Simulation summary

MS1 run on trigonal ordered Mg₀.₅Zn₀.₅S (P3m1, no. 156), +1% [11̄00] uniaxial strain finished: volume = 21.5 Å³ per atom
r²SCAN run on orthorhombic Sc₄S₃O₄ (Amm2, no. 38) finished: volume = 14.1 Å³ per atom
GFN1-xTB (tight binding) run on α-Sn (Fd3̄m, no. 227), +4.5% biaxial strain parallel to (001) finished: volume = 35.3 Å³ per atom [experiment: unstrained Sn (Fd-3m): volume 34.19 Å³/atom (diffraction)]
LDA run on PbSi3C3Sn (Pm), -1% biaxial strain in the (001) plane finished: volume = 14.9 Å³ per atom
PBEsol run on hexagonal LaPtSn (P6̄m2, no. 187) finished: volume = 24.0 Å³ per atom [experiment: LaPtSn (Pnma): volume 23.63 Å³/atom (diffraction)]
r²SCAN run on trigonal Zr₆CN₅ (P3̄m1, no. 164) finished: volume = 12.2 Å³ per atom
vdW-DF-cx run on ScAlN2 (R-3m) finished: volume = 9.9 Å³ per atom
vdW-DF3-opt1 run on trigonal InGeSbTe₃ (P3m1, no. 156) finished: volume = 29.7 Å³ per atom
PET-OMAD-S (machine-learned potential) run on trigonal ordered Sn₀.₅Ge₀.₂₅Si₀.₂₅ (P3m1, no. 156), +0.75% biaxial strain parallel to (112̄0) finished: volume = 27.8 Å³ per atom
PBEsol+D3 run on Al finished: volume = 15.9 Å³ per atom [experiment: volume 16.41 Å³/atom (diffraction)]
PBEsol run on trigonal Mg₂Cd₄S₃Se₃ (P3m1, no. 156), -1% biaxial strain parallel to (0001) finished: volume = 25.4 Å³ per atom
PBEsol run on rhombohedral LuTeF (R3̄m, no. 166) finished: volume = 22.5 Å³ per atom
EAM (force field) run on tetragonal TiTa₇ (P4/mmm, no. 123) finished: volume = 18.0 Å³ per atom
PET-MAD-S 1.6 (machine-learned potential) run on SrPt3P (P4mm) finished: volume = 18.3 Å³ per atom
SCAN+rVV10 run on trigonal Ca₂PH (P3̄m1, no. 164) finished: volume = 23.6 Å³ per atom
PBEsol run on trigonal AlB₂N₃ (P3m1, no. 156), P = 2.5 GPa finished: volume = 7.3 Å³ per atom
PET-OMat-S (machine-learned potential) run on tetragonal BaMoSe₄ (I4₁/a, no. 88) finished: volume = 32.9 Å³ per atom
r²SCAN run on tetragonal Tl₂CaF₄ (I4/mmm, no. 139) finished: volume = 19.3 Å³ per atom
vdW-DF-cx run on YAgTe2 (C2/m) finished: volume = 27.7 Å³ per atom
r²SCAN run on tetragonal Ti₂AlCu (P4/mmm, no. 123) finished: volume = 14.9 Å³ per atom
SOGGA11 run on Sr4PbTe3Se2 (Cm) finished: volume = 35.0 Å³ per atom
r²SCAN+D3(BJ)-ATM run on tetragonal TiRuSi (I4mm, no. 107) finished: volume = 13.7 Å³ per atom [experiment: TiRuSi (Ima2): volume 14.16 Å³/atom (diffraction)]
PET-OMat-S (machine-learned potential) run on WCuPtNi (I-4m2) finished: volume = 13.5 Å³ per atom
HSE06 run on SmIr2Sn2 (I4/mmm) finished: volume = 22.1 Å³ per atom